K6TeCl4 in Cmcm
functional: r2SCAN+rVV10
EFG Vzz (Te): -13.6 ×10²¹ V/m²
Te quadrupolar asymmetry parameter ηQ: 0.03

monoclinic Cr1 Cs2 F10 H4 in P21/c, monoclinic
functional: r2SCAN+U
magnetic moment per atom: 0.12 μ_B/atom

orthorhombic Ge1 Ho1 Pt1 in Pnma, orthorhombic
functional: r²SCAN
avg. Im ε_inter for λ from 800 to 2500 nm: 20

monoclinic Ca1 Cu1 Ga1 Mg1 in C2/m, monoclinic
functional: r²SCAN
real dielectric function ε1(633 nm): -12
ε2 at 633 nm: 17

monoclinic Ba1 Ga2 Pt2 in P21/c, monoclinic
functional: r²SCAN
density of states at the Fermi level: 0.38 per eV per atom

orthorhombic Mg1 Pt1 Si1 in Pnma, orthorhombic
functional: r²SCAN
EFG Vzz (Mg): -0.63 ×10²¹ V/m²
Mg quadrupolar asymmetry parameter ηQ: 0.17
Mg quadrupolar coupling magnitude: 3.01 MHz
Mg NQR frequency ν_NQR (highest line): 0.898 MHz
EFG Vzz (Si): 3.13 ×10²¹ V/m²
Si quadrupolar asymmetry parameter ηQ: 0.09

monoclinic O5 Ta2 in Cm, monoclinic
functional: HSE
calculated Eg^dir: 4.76 eV
calculated Eg^SOC: 4.63 eV
calculated smallest same-k valence-to-conduction gap with SOC: 4.71 eV
measured: O5 Ta2 (Amm2): band gap = 4.0 eV (powder, diffuse reflectance); O5 Ta2 (phase not stated): band gap = 3.9 eV

monoclinic Bi1 Hg1 I1 in C2/m, monoclinic
functional: r2SCAN+rVV10
minimum bismuth–mercury bond distance d_min: 2.79 angstrom
minimum mercury–iodine bond distance d_min: 2.99 angstrom

tetragonal Cu2 La1 Mg1 Zn1 in I-4m2, tetragonal
functional: r²SCAN
bulk modulus K: 69 GPa

tetragonal Cu1 In4 Mg5 in P4/mmm, tetragonal
functional: r²SCAN
λ_dip (reflectance): 480 nm
R at the reflectance dip: 77 %

monoclinic C6H4BF3O2 in P21/c, monoclinic
functional: r2SCAN+rVV10
number of electrons in occupied 2p states per O atom: 4.9
occupied O 2p band center relative to the valence band maximum: -4.19 eV
number of electrons in occupied 2p states per F atom: 5.3
occupied F 2p band center relative to the valence band maximum: -5.56 eV

Rb14Ba2O9 in P-3
functional: r2SCAN+rVV10
effective mass of holes in the a–b plane: 14 m₀
hole effective mass along c: 40 m₀

orthorhombic As2 Mn1 Ra2 in Ibam, orthorhombic
functional: r2SCAN+rVV10
minimum manganese–arsenic bond distance d_min: 2.61 angstrom
minimum radium–manganese bond distance d_min: 3.42 angstrom

tetragonal Fe1 Rh3 Zn2 in P4/mmm, tetragonal
functional: r²SCAN
hyperbolic bandwidth: 0.00 eV
avg. Im ε_inter for λ from 800 to 2500 nm: 33

La2CoPtN in P4/mmm
functional: r²SCAN
reflectance (λ = 450 nm): 41 %
reflectance (λ = 550 nm): 49 %
reflectance (λ = 633 nm): 51 %
reflectance (λ = 650 nm): 50 %

orthorhombic Er1 F4 Tl1 in Cmcm, orthorhombic
functional: r²SCAN
remark: 4f levels left out
formation energy relative to the convex hull: 84 meV atom⁻¹
density ρ: 6.31 g/cm³
formation energy with SOC: -3.557 eV atom⁻¹